DFT results

According to PBE, ordered Ge0.5Si2.5N4 (Pm, No. 6) (-4.5% biaxial (001) strain at constant perpendicular cell length) (remark: doubtful) has a hole conductivity effective mass (directional harmonic mean) of 1.500 m0 and a strain energy of 80.11 meV per atom.
Experimentally, NdB6 (Pm-3m) has a bulk modulus of 205 GPa (200 K, from elastic constants). According to MACE-MPA-0 (machine-learned potential), NdB6 (Pm-3m) has a bulk modulus of 200 GPa.
According to PBE, an isolated sheet of BiSb3Te6 has an ionization potential (IP) of 5.12 eV.
At the HSE03 level, ordered Mg0.5Zn0.5SiO3 (R3, No. 146) shows a theoretical lowest direct band-gap energy E_dir of 6.098 eV.
In the lab, ZrO2 (tetragonal, P42/nmc) shows a smallest direct gap of 5.87 eV (film, nanostructure, 5 nm layers in Al2O3 nanolaminate, Al2O3 absorption subtracted, optical transmission and reflection). According to GW (G0W0 from PBE), ZrO2 (zirconia) (P4_2/nmc, No. 137) has a theoretical lowest direct band-gap energy E_dir of 5.735 eV.
At the PBE level, Co3Ti3Ge2Si (P-6, No. 174) (ε_biax = +1% in the (0001) plane) shows a volume of 13.7 Å3/atom.
At the PET-OMat-S (machine-learned potential) level, TaAuN2 (R-3m, No. 166) shows a volume of 13.6 Å3/atom.
At the PBE level, an isolated sheet of TaSbBr (using the TaAsBr cell parameters) shows a mean nearest-neighbour distance of 2.771 Å, a geometric thickness (center to center of the outermost atoms) of 3.914 Å and an average distance from the Sb site to its 3 nearest neighbors of 2.939 Å.
At the LAK level, Al2GaP3 (P3m1, No. 156) shows a theoretical E_gap of 2.33 eV.
At the HSE06 level, Al2ScGaO6 (Imm2, No. 44) shows a theoretical lowest direct band-gap energy E_dir of 4.466 eV.
According to PBE, an isolated sheet of Sn2ZrS6 (using the TiSn2S6 cell parameters) has a mean nearest-neighbour distance of 2.560 Å, a geometric thickness (center to center of the outermost atoms) of 3.040 Å and an average distance from the Zr site to its 6 nearest neighbors of 2.573 Å.
At the PBE+U level, TiMnKF7 (Cmcm, No. 63) shows a formation energy per atom of -3.41 eV atom⁻¹.
At the LDA level, CrIn2O4 (Fd-3m) (remark: not the ground state) shows a magnetic moment per atom of 0.00 μB/atom.
At the AM05 level, ordered GeSe0.5Te0.5 (P4/mmm, No. 123) (at 1.5 GPa) shows a volume of 23.2 Å3/atom.
According to PET-MAD-S 1.6+D3(BJ) (machine-learned potential), Ge3Si3N8 (Pm) (-3% biaxial strain in the (001) plane) has a volume of 10.8 Å3/atom.
At the PET-OMat-S (machine-learned potential) level, FeNiCsAs2 (I-4m2, No. 119) shows a lowest zone-center optical phonon frequency (negative if imaginary) of 61.60 cm^-1.
According to r²SCAN, LaPbAlTiO6 (F-43m) has a hole conductivity effective mass (directional harmonic mean) of 0.931 m0.
According to r²SCAN, K3CuCr2O8 (P-3m1) (remark: doubtful: it includes the strain energy of another functional's geometry) has a formation energy per atom of -1.90 eV atom⁻¹.
Measurements on BeTe (F-43m) find a bulk modulus of 66.8 GPa. According to PBE+D3(BJ), B1 beryllium telluride has a bulk modulus of 75 GPa.
In the lab, ScAlO3 (Pnma) shows a volume of 9.30 Å³/atom (diffraction). According to SevenNet-l3i5+D3(BJ) (machine-learned potential), ScAlO3 (scandium aluminate) (R3c, No. 161) has a volume of 9.8 Å3/atom.
At the PET-OMat-S (machine-learned potential) level, WCr2N3 (P-6m2) shows an elastic stiffness coefficient c44 of 97.99 GPa.
According to LDA, VReSe4 (P-6m2) (at 1.5 GPa) has a DOS within ~0.2 eV of EF of 0.944 states/eV per atom and a maximum site-projected spin moment of 0.000 μB.
According to PBEsol, Mo2Ta3 (Fmmm, No. 69) has a DOS within ~0.2 eV of EF of 0.792 states/eV per atom.
According to PBEsol, ZnCr4GeC2 (P-6m2, No. 187) has a formation energy per atom of -0.12 eV atom⁻¹.